DFT results

[GGA-PBEsol] In3AlP2As2 in Cm, -1% (001) biaxial strain: longest In bond length in the first coordination shell = 2.654 Å, lattice strain perpendicular to the (001) planes = 0.916 %
[DFT-LDA] ZrTiO4 in I-4m2: theoretical band gap Eg = 2.3 eV; vs lab value: ZrTiO4 (alloy, Pbcn): band gap = 3.65 eV (diffuse reflectance at room temperature)
[PET-OMAD-S (machine-learned potential)] zinc-blende GaP in F-43m, -1% biaxial strain in the (110) plane: softest optical mode frequency at q = 0 (negative if unstable) = 351.6 1/cm
[HSE] RbKCl2 in P4/mmm: theoretical lowest direct bandgap = 6.197 eV
[GGA-PBE] Ga3NO3 in R-3m, uniaxial strain ε = +1% along [11-20]: mean transverse strain ε_trans = -0.267 %
[HSEsol] Cd3Se2Te in P-3m1: theoretical band gap Eg = 0.0 eV
[GGA-PBE] Ni9Al3C in P4/mmm: a = 3.695 Å, lattice parameter c = 10.51 Å
[GGA-PBE] SrCaNCl in R3m: effective mass of electrons = 0.60 m0
[MACE-MPA-0 (machine-learned potential)] GeSi2N4 in R3m, pressurized to 8 GPa: volume per atom = 9 Å^3/atom
[CHGNet 0.3.0 (machine-learned potential)] CuPt-ordered In2AsSb in R3m, -0.5% biaxial strain in the (10-10) plane: volume per atom = 33 Å^3/atom
[vdW-DF2] hcp Mg in P63/mmc: volume per atom = 23 Å^3/atom; vs lab value: volume = 23.24 Å³/atom (diffraction)
[PET-MAD-S 1.6 (machine-learned potential)] AgCu2AuSn2 in I4mm, +2% equibiaxial strain in (100), other strain components zero: energy difference ΔE with respect to the unstrained lattice = 8.910 meV atom⁻¹, average in-plane stress (σxx + σyy)/2 (tensile > 0) = 3.675 GPa